When FePd (#194) (+1.8% [1-100]/[0001] shear strain) is calculated with MEAM (force field), the energy difference ΔE with respect to the unstrained lattice is 0.386 meV atom⁻¹ and the τ is 0.504 GPa.
When ordered ScIn0.5Ga0.5O3 (#146) is calculated with PBEsol, the V/N is 11.4 A^3/atom.
We ran PBE on Cd3AlGaSnO8 (#8) (ε_biax = +2% in the (010) plane, all other strains zero) and found that its calculated band gap is 0.46 eV.
When VPtNi (#47) is calculated with MACE-MPA-0 (machine-learned potential), the bulk modulus K is 236 GPa.
We ran PBE on ordered Mg0.5Hg0.5S (#160) ([11-20] axis strained uniaxially by -0.8%) and found that its calculated band gap is 0.91 eV.
When Hg3SSeTe (P3m1) (+1.6% biaxial strain in the (0001) plane) is calculated with PET-OMat-S (machine-learned potential), the V/N is 32.1 A^3/atom.
We ran rev-vdW-DF2 on Sc2Se2Te (#166) and found that its mass density is 4.767 g/cm³, its mean distance to the closest neighbouring atom is 2.701 Å, its unit-cell edge length a is 3.965 Å, its cell length c is 28.82 Å and its mean bond length between the Sc site and its 6 nearest neighbours is 2.822 Å.
When zincblende ZnS (biaxial ε∥ = -2.4%, (001) plane) is calculated with HSE06, the calculated band gap is 3.49 eV. In experiments on unstrained ZnS (β, F-43m), the band gap is 3.54 eV (300 K).
When B2 MgAg (#221) (biaxial ε∥ = -1.5%, (001) plane) is calculated with PBE, the mass density is 5.999 g/cm³, the mean distance to the closest neighbouring atom is 2.876 Å, the shortest Mg–neighbor distance in the first coordination shell is 2.876 Å, the longest center-to-vertex distance in the Mg coordination polyhedron is 2.876 Å and the perpendicular strain ε⊥ along the (001) normal is 1.801 %. Experiment gives unstrained MgAg (beta', Pm-3m) a density of 6.033 g/cm³ (single crystal, 300 K).
When Hg2Zn2S3Te (P3m1) is calculated with PBE, the V/N is 25.7 A^3/atom.
When fcc Ni is calculated with PBEsol, the c12 is 187.4 GPa, the c44 is 151.6 GPa, the maximum atom-resolved spin moment is 0.662 Bohr magnetons, the Poisson's ratio (Voigt–Reuss–Hill average) is 0.297, the polycrystalline longitudinal sound velocity is 6.348 km/s and the aggregate shear-wave velocity VS is 3.413 km/s. As measured, it has a C12 of 153 GPa (fcc), a C44 of 124.7 GPa (cubic, single crystal, 298 K), an ordered moment of 0.6 μB (for Ni, reduced to saturation at 0 K), a Poisson's ratio of 0.31 (polycrystal, 295 K), a longitudinal speed of sound of 6.04 km/s (polycrystal, 295 K) and a transverse speed of sound of 3.15 km/s.
We ran PBE on TaWMo2As4 (Pmm2) and found that its enthalpy of formation is -0.20 eV/atom.
When Ca3Mn2O7 (#63) is calculated with MACE-MPA-0 (machine-learned potential), the V/N is 11.7 A^3/atom. Measurements on it find a volume of 11.21 Å³/atom (diffraction).
When Ge2Si3C3Sn2 (#160) (biaxial ε∥ = +1.6%, (0001) plane) is calculated with MACE-MPA-0 (machine-learned potential), the energy difference ΔE with respect to the unstrained lattice is 4.924 meV atom⁻¹ and the mean in-plane stress (negative in compression) is 2.792 GPa.
We ran PBEsol on Ba2RuTaO6 (P4/mmm) and found that its unit-cell edge length a is 4.055 Å, its cell length c is 8.044 Å, its mass density is 8.194 g/cm³, its mean distance to the closest neighbouring atom is 2.152 Å, its shortest O–neighbor distance in the first coordination shell is 1.962 Å and its longest center-to-vertex distance in the O coordination polyhedron is 2.060 Å.
When ordered Mg0.5Zn0.5Te (#115) (cell parameters taken from CdZnTe2) is calculated with PBEsol, the mean distance to the closest neighbouring atom is 2.682 Å and the mean bond length between the Mg site and its 4 nearest neighbours is 2.776 Å.
When rutile TiO2 (#136) is calculated with PBE, the V/N is 10.7 A^3/atom. Experimentally, it has a volume of 10.40 Å³/atom (diffraction).
When ZrNi6Si6 (#191) is calculated with GFN1-xTB (tight binding), the min. optical phonon freq. at Γ (imag. as negative) is -109.2 cm-1.
When Tl4AsF (#166) ([11-20] axis strained uniaxially by +3%) is calculated with PBEsol, the V/N is 25.5 A^3/atom.
We ran PBEsol on Cs2Sn2BrCl5 (I4/mmm) and found that its V/N is 34.2 A^3/atom.
When BC8 C (ε_biax = +2.4% in the (110) plane, all other strains zero) is calculated with SCC-DFTB (tight binding), the electron effective mass m* is 0.53 m_e. In experiments on unstrained C (diamond, Fd-3m), the electron mass is 0.386 m_e (single crystal, conductivity, time-resolved cyclotron resonance).
When NbWMo2 (#225) is calculated with PET-MAD-S 1.6 (machine-learned potential), the polycrystalline longitudinal sound velocity is 5.090 km/s, the aggregate shear-wave velocity VS is 2.833 km/s and the ΘD (elastic) is 370.6 K.
We ran revPBE+D3(BJ) on SnO (Pmn21) (remark: doubtful: it relaxed to a cell whose proportions differ from the given one's by over 8%) and found that its electron effective mass m* is 0.29 m_e.
When stannite Ag2ZnSnS4 is calculated with PBE, the calculated band gap is 0.20 eV.